Computed values

LDA gives a 2D sheet of HfSeTe a work function of 5.01 eV.

rSCAN gives FeCo2O4 spinel a magnetic moment of 1.37 μB/atom. Experiment gives it a saturation moment per atom of 0.14 μB (spinel, 0 K).

LDA gives the hafnium zirconium nitride HfZrN2 (I41/amd) (remark: doubtful: it includes the strain energy of another functional's geometry) a formation energy of -2.20 eV/atom.

r2SCAN+D4 gives a 2D sheet of indium gallium sulfide InGaS2 (P63mc) (1L) a theoretical smallest direct gap of 2.514 eV.

SCAN predicts that a (0001)-oriented surface of cobalt aluminum oxide CoAlO3 (R-3) (slab thickness = 8.6 Å) has an electron affinity of 5.54 eV.

PBEsol gives In4N3Cl3 (Cm) a lattice constant a of 14.39 Å, a lattice constant b of 3.782 Å, a lattice constant c of 7.813 Å, a density of 4.900 g/cm³, a mean distance to the nearest neighbour of 2.214 Å and a β of the conventional cell of 104.5 °.

HSE06+D3(BJ) gives a neutral Na monovacancy in sodium bismuth sulfide NaBiS2 (R-3m) (simulation box of 28 atoms) a theoretical widest gap near the Fermi level of 1.860 eV, a theoretical gap between filled and empty levels of 0.178 eV, a net spin moment of the cell of 1 μB and a largest spin moment on one atom of 0.048 μB. As measured, NaBiS2 (alloy, Fm-3m) has a band gap of 1.4 eV (nanostructure, optical absorption).

PBE+D3(BJ) predicts that a 2D sheet of hafnium zirconium selenide Hf3ZrSe8 (P2/m) (number of layers: 2) has a cleavage energy of 0.46 J/m2.

PW91 predicts that NbWS2Se2 (P3m1) has a density of states within about 0.4 eV of the Fermi level of 0.388 states/eV per atom.

PBE predicts that Sb at the Sn position in SnGe6C (P3m1) (substituted fraction x = 1/4) (remark: doubtful: it includes the strain energy of another functional's geometry) has a substitution energy of 0.90 eV.

PBEsol predicts that chalcopyrite AgGaS2 (remark: doubtful) has a static dielectric constant of 10.2. As measured, it has a static permittivity of 8.37 (chalcopyrite).

PBE gives a (100)-oriented surface of GaPO4 (I-4) (slab thickness = 7.4 Å) an electron affinity of 5.26 eV.